Simulation summary

Q: What does HSE06 hybrid DFT give for CoPd2Ni2 intermetallic (space group I4mm, No. 107)?
A: The magnetization M is 0.92 μB/atom.

Task: estimate the r2SCAN meta-GGA result for RbKC2O2 (space group Cmcm, No. 63).
Answer: CBM effective mass 0.64 m₀

Q: What does HSE06 hybrid DFT give for antiperovskite Ca3SnO (-0.75% biaxial strain parallel to (110))?
A: The calculated band gap Eg is 0.39 eV.

Q: What does PET-OMat-S (machine-learned potential) give for Ti3AuIn2 intermetallic (space group P4/mmm, No. 123) (-1.5% biaxial strain parallel to (001))?
A: The strain-induced change in total energy is 4.239 meV/atom and the half-trace of the in-plane stress tensor (compression negative) is -2.491 GPa.

Q: What does DFT-LDA give for Pb2ZnOsO6 (lead zinc osmium oxide) (space group I4/m, No. 87)?
A: The mean density of states in a window of roughly ±0.2 eV centred on EF is 0.620 states/eV per atom and the highest spin moment of any atom is 0.000 μ_B.

Q: What does DFT (PBEsol) give for Cd5SeTe4 (space group I-4, No. 82) (remark: without LO-TO splitting)?
A: The highest phonon wavenumber at q = 0 (without LO–TO splitting) is 176 cm^-1.

Q: What does r2SCAN+rVV10+SOC give for CaPdSi2Ge (space group I4mm, No. 107)?
A: The calculated band gap Eg is 0.00 eV.

Q: What does r2SCAN+D3(BJ) give for Ca2Ir4InGe3 (space group P-4m2) (-3.6% uniaxial strain along [001], other dimensions held) (remark: doubtful)?
A: The mean density of states in a window of roughly ±0.2 eV centred on EF is 0.403 states/eV per atom.

Task: estimate the BEEF-vdW result for TiRu4Al3 intermetallic (space group Cmmm, No. 65) (remark: doubtful: it includes the strain energy of another functional's geometry).
Answer: E_f -0.73 eV atom⁻¹

Q: What does DFT (PBEsol) give for SmPt2Zn2 intermetallic (space group P4/mmm, No. 123) (+0.8% biaxial strain parallel to (110))?
A: The spin polarization near the Fermi level is 84.39 % and the half-trace of the in-plane stress tensor (compression negative) is 1.260 GPa.

Q: What does BLYP give for Ba2FeTaO6 (space group P4/mmm) (remark: not the ground state)?
A: The magnetization M is 0.42 μB/atom.

Task: estimate the PET-MAD-S 1.6+D3(BJ) (machine-learned potential) result for Sn3S2Se4 (space group P3m1, No. 156).
Answer: atomic volume 25.0 Å³/atom

Task: estimate the PBEsol+DMFT result for Sb4MnSe8 (space group R-3m, No. 166) (+0.8% biaxial strain parallel to (0001)).
Answer: largest persistent d-electron local moment in the paramagnet 4.079 μ_B and max. d-shell μ_inst 4.166 μ_B

Q: What does r2SCAN meta-GGA give for tetrataenite (FeNi)?
A: The calculated band gap Eg is 0.00 eV.

Task: estimate the r2SCAN meta-GGA result for Cd5SSeTe3 (space group R3m, No. 160) (+3% biaxial strain parallel to (0001)).
Answer: strain-induced change in total energy 12.48 meV/atom and half-trace of the in-plane stress tensor (compression negative) 2.162 GPa

Task: estimate the DFT (PBEsol) result for BeZn3S3Se (space group Cm).
Answer: density ρ 4.230 g cm⁻³, average nearest-neighbor distance 2.233 Å, cell length a 13.92 Å, lattice parameter b 3.733 Å, length of lattice vector c 6.495 Å and interaxial angle β in the conventional cell 117.8 °

Task: estimate the DFT (PBEsol) result for Nb5WCo4 intermetallic (space group P4/mmm, No. 123) (lattice parameters set to Nb5WMo4 values).
Answer: bulk modulus 130 GPa

Task: estimate the MACE-MPA-0+D3(BJ) (machine-learned potential) result for Bi2Sb4SeTe8 (space group Cm) (+1.2% biaxial strain in the (001) plane).
Answer: atomic volume 32.1 Å³/atom

Q: What does DFT (PBEsol) give for Ag5BiO5 (silver bismuth oxide) (space group C2/m, No. 12) (+1.6% biaxial strain parallel to (001))?
A: The atomic volume is 14.3 Å³/atom.

Q: What does r2SCAN+rVV10 give for Co5Ga4Al (space group P4/mmm) (-1.5% uniaxial strain along [110])?
A: The strain-induced change in total energy is 2.253 meV/atom and the σ_uniaxial (tensile > 0) is -4.056 GPa.

Q: What does r2SCAN+rVV10 give for VSn2S3Te2Se (space group Cm, No. 8)?
A: The spin polarization near the Fermi level is 33.51 % and the highest spin moment of any atom is 1.449 μ_B.

Task: estimate the DFT (PBEsol) result for Cu2ZnSnS2Se2 (space group P1) (P1 order with 50% unlike pairs).
Answer: configurational energy (C2 ordering taken as zero) 4.137 meV/atom

Task: estimate the DFT (PBEsol) result for MoRuGe (space group P-6m2).
Answer: Debye temperature ΘD from the average sound velocity 428.5 K

Q: What does DFT (PBEsol) give for Ag4TiTe4 (silver titanium telluride) (space group I-42m, No. 121)?
A: The CBM effective mass is 0.98 m₀.

Q: What does DFT (PBEsol) give for Al8Pb (space group I4/mmm) (on the lattice of Al8Ge)?
A: The mean density of states in a window of roughly ±0.2 eV centred on EF is 0.403 states/eV per atom.

Q: What does HSE06 hybrid DFT give for Al7PAs2Sb4 (space group R3m, No. 160) (at 2 GPa)?
A: The calculated direct gap Eg,dir is 1.121 eV and the harmonic average of the effective mass of holes over crystal directions is 0.288 m₀.

Q: What does DFT (PBEsol) give for Cr4Zn2CO (space group P-3m1, No. 164) (remark: not the ground state; doubtful)?
A: The atomic volume is 10.5 Å³/atom.

Q: What does DFT (PBEsol) give for HfCrCN (space group P3m1, No. 156) (remark: not the ground state)?
A: The E_f is -0.42 eV atom⁻¹.

Task: estimate the rev-vdW-DF2 result for Ca3Fe2O5Br2 (space group I4/mmm) (-3% biaxial strain in the (001) plane).
Answer: magnetization M 0.55 μB/atom

Q: What does BLYP give for InGaS3 (indium gallium sulfide) (space group P61, No. 169) (at 3 GPa)?
A: The calculated direct gap Eg,dir is 2.363 eV.
When InGaS3 (P61) at ambient pressure is measured, the band gap is 2.73 eV (imaging spectroscopic ellipsometry).

Task: estimate the HSE06 hybrid DFT result for NiO2 (nickel oxide) (space group Fm-3m, No. 225) (remark: doubtful: a missing or small moment may come from starting with too little spin, or none).
Answer: mean density of states in a window of roughly ±0.2 eV centred on EF 0.520 states/eV per atom and Fermi-surface average of vF 3.906 10⁵ m/s

Q: What does DFT (PBEsol) give for LuCrB4 (space group Cmmm)?
A: The atomic volume is 9.2 Å³/atom.